When orthorhombic PtPdSi₂(010) surface (Pmc2₁, No. 26) (17.8 Å film) is calculated with r2SCAN+SOC, the calculated VBM–CBM gap is 0.00 eV.
When tetragonal Pb₂HfZrO₆ (P4mm, No. 99) is calculated with DFT (PBEsol), the calculated VBM–CBM gap is 2.15 eV.
We ran vdW-DF on monoclinic WMoS₂Se₂ (Pm, No. 6) and found that its calculated VBM–CBM gap is 0.84 eV. Experiment gives WMoS2Se2 (alloy, P63/mmc) an optical gap of 1.74 eV (nanostructure, UV-Vis absorbance).
When an atomically thin sheet of monoclinic NbOBrI (C2, No. 5) (2 layers) is calculated with PBE+D2, the calculated VBM–CBM gap is 0.76 eV.
When the (0001) surface of dhcp Al (P63/mmc) (11.8 Å film) is calculated with PBEsol+D3(BJ), the calculated VBM–CBM gap is 0.00 eV. In experiments on bulk Al (phase not stated), the band gap is 0 eV (a metal, no gap).
We ran HSE06@PBE on rhombohedral Tl₂GeCl₃I₃ (R3m, No. 160) and found that its calculated VBM–CBM gap is 0.92 eV.
When an atomically thin sheet of 3R-WS₂ (R3m, No. 160) (3 layers) is calculated with rSCAN, the calculated VBM–CBM gap is 1.24 eV. When WS2 (R3m) is measured, the band gap is 2.38 eV (nanostructure, 1 layer, 295 K, scanning tunnelling spectroscopy).
When trigonal Ge₃C(112̄0) surface (P3m1, No. 156) (7.1 Å film) is calculated with DFT (PBE) (remark: doubtful: so small a gap may close between the k-points), the calculated VBM–CBM gap is 0.05 eV.